First-principles data

fluorite-type Al₂Pt in Fm3̄m, 1.5 GPa by AM05 (remark: without LO-TO splitting) → highest-frequency Γ mode without LO–TO splitting 311 cm^-1
ordered YSe₀.₇₅S₀.₂₅ in Pm3̄m by PET-OMAD-S (machine-learned potential) → ΔE_f -1.92 eV/atom
marcasite-type RuAs2 in Pnnm, -1% biaxial strain in the (001) plane by PBE0@PBE → theoretical E_g 1.51 eV [lab value: unstrained RuAs2 (Pnnm): band gap = 0.8 eV (powder, 300 K, optical reflectance)]
cassiterite (SnO₂), (001) plane strained biaxially by -1.5% by PET-MAD-S 1.6 (machine-learned potential) → strain energy per atom 5.564 meV/atom, mean in-plane normal stress in the tension-positive convention -5.032 GPa